{"formula": "HAlSeO5", "sg": "C2/c, #15", "xc": "HSE", "theoretical density [g cm⁻³]": 3.656, "mean nearest-neighbour (NN) spacing [Å]": 1.494, "unit-cell edge length a [Å]": 7.353, "b lattice parameter [Å]": 7.386, "unit-cell parameter c [Å]": 7.158, "β (conventional cell) [degrees]": 119.1}
{"formula": "CdI2-type hafnium disulfide", "xc": "r2SCAN+D3(BJ)", "theoretical density [g cm⁻³]": 6.055, "mean nearest-neighbour (NN) spacing [Å]": 2.534, "unit-cell edge length a [Å]": 3.620, "unit-cell parameter c [Å]": 5.864, "average of the 6 shortest interatomic distances from the Hf site [Å]": 2.534, "observed": "density = 6.03 g/cm³ (hexagonal, theoretical density), a = 3.622, c = 5.88 Å (C6)"}
{"formula": "CaAgAs (calcium silver arsenide)", "sg": "P-6m2, #187", "xc": "GGA-PBEsol", "theoretical density [g cm⁻³]": 5.515, "mean nearest-neighbour (NN) spacing [Å]": 2.758, "unit-cell edge length a [Å]": 4.360, "unit-cell parameter c [Å]": 4.077, "average of the 3 shortest interatomic distances from the Ag site [Å]": 2.517}
{"formula": "ZrCo3B2 (zirconium cobalt boride)", "sg": "P6/mmm, #191", "xc": "r²SCAN", "theoretical density [g cm⁻³]": 7.902, "mean nearest-neighbour (NN) spacing [Å]": 2.175, "unit-cell edge length a [Å]": 4.835, "unit-cell parameter c [Å]": 3.007, "average of the 20 shortest interatomic distances from the Zr site [Å]": 2.846, "observed": "a = 4.863, c = 3.043 Å (diffraction)"}
{"formula": "Sb2GaPAs2", "sg": "Imm2", "xc": "GGA-PBEsol", "theoretical density [g cm⁻³]": 5.609, "mean nearest-neighbour (NN) spacing [Å]": 2.495, "unit-cell edge length a [Å]": 3.962, "b lattice parameter [Å]": 16.12, "unit-cell parameter c [Å]": 4.581, "average of the 4 shortest interatomic distances from the Sb site [Å]": 2.793}
{"formula": "Be3CdMg3S7 (beryllium cadmium magnesium sulfide)", "sg": "R3m, #160", "xc": "r²SCAN", "theoretical density [g cm⁻³]": 2.677, "mean nearest-neighbour (NN) spacing [Å]": 2.243, "unit-cell edge length a [Å]": 3.766, "unit-cell parameter c [Å]": 66.17, "average of the 4 shortest interatomic distances from the Mg site [Å]": 2.395}
{"formula": "CdHg2ZnS4 (cadmium mercury zinc sulfide)", "sg": "Ama2, #40", "xc": "HSE", "theoretical density [g cm⁻³]": 6.037, "mean nearest-neighbour (NN) spacing [Å]": 2.458, "unit-cell edge length a [Å]": 8.174, "b lattice parameter [Å]": 8.191, "unit-cell parameter c [Å]": 11.62}
{"formula": "Ti-Ag-Ga compound Ti5Ag3Ga2", "sg": "P3m1, #156", "xc": "r²SCAN", "theoretical density [g cm⁻³]": 6.897, "mean nearest-neighbour (NN) spacing [Å]": 2.813, "unit-cell edge length a [Å]": 2.918, "unit-cell parameter c [Å]": 22.94, "average of the 12 shortest interatomic distances from the Ag site [Å]": 2.900}
{"formula": "Ta2SnS4Se2", "sg": "P3m1, #156", "xc": "r2SCAN+D3(BJ)", "theoretical density [g cm⁻³]": 6.465, "mean nearest-neighbour (NN) spacing [Å]": 2.553, "unit-cell edge length a [Å]": 3.442, "unit-cell parameter c [Å]": 19.20, "average of the 6 shortest interatomic distances from the Sn site [Å]": 2.664}
{"formula": "ZrV4Se10", "sg": "P-3m1", "xc": "r2SCAN+rVV10", "theoretical density [g cm⁻³]": 5.631, "mean nearest-neighbour (NN) spacing [Å]": 2.538, "unit-cell edge length a [Å]": 3.509, "unit-cell parameter c [Å]": 29.99, "average of the 6 shortest interatomic distances from the V site [Å]": 2.513}
{"formula": "GaB2N2P", "sg": "Fmm2", "xc": "r2SCAN+rVV10", "theoretical density [g cm⁻³]": 3.514, "mean nearest-neighbour (NN) spacing [Å]": 1.604, "unit-cell edge length a [Å]": 6.218, "b lattice parameter [Å]": 9.178, "unit-cell parameter c [Å]": 4.979, "average of the 3 shortest interatomic distances from the P site [Å]": 2.001}
{"formula": "NbRe3S4Se4", "sg": "P-6m2, #187", "xc": "r2SCAN+D3(BJ)", "theoretical density [g cm⁻³]": 7.741, "mean nearest-neighbour (NN) spacing [Å]": 2.456, "unit-cell edge length a [Å]": 3.344, "unit-cell parameter c [Å]": 24.27, "average of the 6 shortest interatomic distances from the Re site [Å]": 2.432}
{"formula": "SrCu7O12 (strontium copper oxide)", "sg": "Im-3, #204", "xc": "GGA-PBEsol", "theoretical density [g cm⁻³]": 6.290, "mean nearest-neighbour (NN) spacing [Å]": 1.911, "unit-cell edge length a [Å]": 7.259, "average distance from the Cu site to its first coordination shell [Å]": 1.918}
{"formula": "Ba-Au-Ag-Pb compound Ba2AuAg3Pb4", "sg": "P-4m2, #115", "xc": "r²SCAN", "theoretical density [g cm⁻³]": 9.382, "mean nearest-neighbour (NN) spacing [Å]": 3.039, "unit-cell edge length a [Å]": 4.951, "unit-cell parameter c [Å]": 11.73, "average distance from the Pb site to its first coordination shell [Å]": 2.896}
{"formula": "Sr4Cr2C (strontium chromium carbide)", "sg": "I41/amd, #141", "xc": "r²SCAN", "remark": "not the ground state", "theoretical density [g cm⁻³]": 3.284, "mean nearest-neighbour (NN) spacing [Å]": 2.828, "unit-cell edge length a [Å]": 5.458, "unit-cell parameter c [Å]": 31.68, "average of the 12 shortest interatomic distances from the Cr site [Å]": 3.798}
{"formula": "CaNi2Sb2 (calcium nickel antimonide)", "sg": "I4/mmm, #139", "xc": "GGA-PBEsol", "theoretical density [g cm⁻³]": 6.725, "mean nearest-neighbour (NN) spacing [Å]": 2.656, "unit-cell edge length a [Å]": 4.320, "unit-cell parameter c [Å]": 10.61, "average of the 18 shortest interatomic distances from the Ca site [Å]": 3.451}
{"formula": "silicon tetrafluoride", "sg": "I-43m, #217", "case": "at 2 GPa", "xc": "r2SCAN+D3(BJ)", "theoretical density [g cm⁻³]": 2.688, "mean nearest-neighbour (NN) spacing [Å]": 1.565, "average of the 4 shortest interatomic distances from the Si site [Å]": 1.565, "observed": "SiF4 (cubic, I-43m) at ambient pressure: density = 2.12 g/cm³"}
{"formula": "Nb-Au compound Nb6Au7", "sg": "R-3m, #166", "xc": "r²SCAN", "theoretical density [g cm⁻³]": 13.84, "mean nearest-neighbour (NN) spacing [Å]": 2.708, "unit-cell edge length a [Å]": 5.350, "unit-cell parameter c [Å]": 28.12, "average distance from the Au site to its first coordination shell [Å]": 2.876}
{"formula": "Ga6NAs5", "sg": "P3m1, #156", "xc": "r²SCAN", "theoretical density [g cm⁻³]": 5.357, "mean nearest-neighbour (NN) spacing [Å]": 2.326, "unit-cell edge length a [Å]": 3.897, "unit-cell parameter c [Å]": 19.02, "average of the 4 shortest interatomic distances from the As site [Å]": 2.421}
{"formula": "W-Cr-Os compound WCrOs", "sg": "Imma, #74", "xc": "r²SCAN", "theoretical density [g cm⁻³]": 16.83, "mean nearest-neighbour (NN) spacing [Å]": 2.537, "unit-cell edge length a [Å]": 4.777, "b lattice parameter [Å]": 5.154, "unit-cell parameter c [Å]": 6.828, "average of the 6 shortest interatomic distances from the Os site [Å]": 2.492}
{"formula": "vanadium(III) bromide", "sg": "C2/m, #12", "case": "spins alternating (001) planes", "xc": "r2SCAN+D3(BJ)", "theoretical density [g cm⁻³]": 4.457, "mean nearest-neighbour (NN) spacing [Å]": 2.534, "observed": "VBr3 (BiI3 type, R-3): density = 4.2 g/cm³ (298 K, pycnometer)"}
{"formula": "SrSc2ZrO6 (strontium scandium zirconium oxide)", "sg": "P4/mmm, #123", "xc": "HSE", "theoretical density [g cm⁻³]": 4.845, "mean nearest-neighbour (NN) spacing [Å]": 2.124, "unit-cell edge length a [Å]": 3.928, "unit-cell parameter c [Å]": 8.102, "average of the 12 shortest interatomic distances from the Zr site [Å]": 2.613}
{"formula": "In4Al3P4Bi3", "sg": "R3m", "xc": "r²SCAN", "theoretical density [g cm⁻³]": 5.422, "mean nearest-neighbour (NN) spacing [Å]": 2.545, "unit-cell edge length a [Å]": 4.297, "unit-cell parameter c [Å]": 74.17, "average of the 4 shortest interatomic distances from the Bi site [Å]": 2.754}
{"formula": "NiVGe (nickel vanadium germanide)", "sg": "I4/mmm, #139", "xc": "r²SCAN", "theoretical density [g cm⁻³]": 7.650, "mean nearest-neighbour (NN) spacing [Å]": 2.432, "unit-cell edge length a [Å]": 3.534, "unit-cell parameter c [Å]": 12.67, "average of the 5 shortest interatomic distances from the Ni site [Å]": 2.479}
{"formula": "TiTa2SnC4", "sg": "R3m", "xc": "r²SCAN", "theoretical density [g cm⁻³]": 10.42, "mean nearest-neighbour (NN) spacing [Å]": 2.226, "unit-cell edge length a [Å]": 3.183, "unit-cell parameter c [Å]": 31.42, "average of the 6 shortest interatomic distances from the Sn site [Å]": 2.335}
{"formula": "Pb2TaO4 (lead tantalum oxide)", "sg": "I4/mmm, #139", "xc": "r²SCAN", "theoretical density [g cm⁻³]": 10.27, "mean nearest-neighbour (NN) spacing [Å]": 2.142, "unit-cell edge length a [Å]": 3.982, "unit-cell parameter c [Å]": 13.44, "average of the 9 shortest interatomic distances from the Pb site [Å]": 2.856}
{"formula": "CsCd4Bi3", "sg": "P4/mmm", "xc": "r²SCAN", "theoretical density [g cm⁻³]": 7.320, "mean nearest-neighbour (NN) spacing [Å]": 3.120, "unit-cell edge length a [Å]": 4.847, "unit-cell parameter c [Å]": 11.68, "average of the 9 shortest interatomic distances from the Cd site [Å]": 3.300}
{"formula": "HfZr4CN4", "sg": "R3m, #160", "xc": "GGA-PBEsol", "theoretical density [g cm⁻³]": 8.521, "mean nearest-neighbour (NN) spacing [Å]": 2.266, "unit-cell edge length a [Å]": 3.233, "unit-cell parameter c [Å]": 39.50, "average of the 6 shortest interatomic distances from the Zr site [Å]": 2.295}
{"formula": "hcp nickel", "sg": "P63/mmc, #194", "xc": "GGA-PBEsol", "theoretical density [g cm⁻³]": 9.372, "mean nearest-neighbour (NN) spacing [Å]": 2.445, "unit-cell edge length a [Å]": 2.445, "unit-cell parameter c [Å]": 4.017, "average of the 12 shortest interatomic distances from the Ni site [Å]": 2.450, "observed": "a = 2.495, c = 4.088 Å (α, hcp, 298 K); Ni (Fm-3m): density = 8.908 g/cm³ (298 K)"}
{"formula": "Ge2SnSSe2", "sg": "C2, #5", "case": "C2 order with 56% unlike pairs", "xc": "r²SCAN", "theoretical density [g cm⁻³]": 5.174, "mean nearest-neighbour (NN) spacing [Å]": 2.588, "unit-cell edge length a [Å]": 6.916, "b lattice parameter [Å]": 13.06, "unit-cell parameter c [Å]": 6.942, "β (conventional cell) [degrees]": 111.7}
{"formula": "PbTa2O2F8", "sg": "P-1", "xc": "rev-vdW-DF2", "theoretical density [g cm⁻³]": 5.912, "mean nearest-neighbour (NN) spacing [Å]": 1.933, "unit-cell edge length a [Å]": 6.033, "b lattice parameter [Å]": 6.045, "unit-cell parameter c [Å]": 6.486, "average distance from the Ta site to its first coordination shell [Å]": 1.764}
{"formula": "MgNbO3 (magnesium niobium oxide)", "sg": "Cmcm, #63", "xc": "r²SCAN", "theoretical density [g cm⁻³]": 3.595, "mean nearest-neighbour (NN) spacing [Å]": 1.912, "unit-cell edge length a [Å]": 5.752, "b lattice parameter [Å]": 9.984, "unit-cell parameter c [Å]": 5.316, "average distance from the Nb site to its first coordination shell [Å]": 1.774}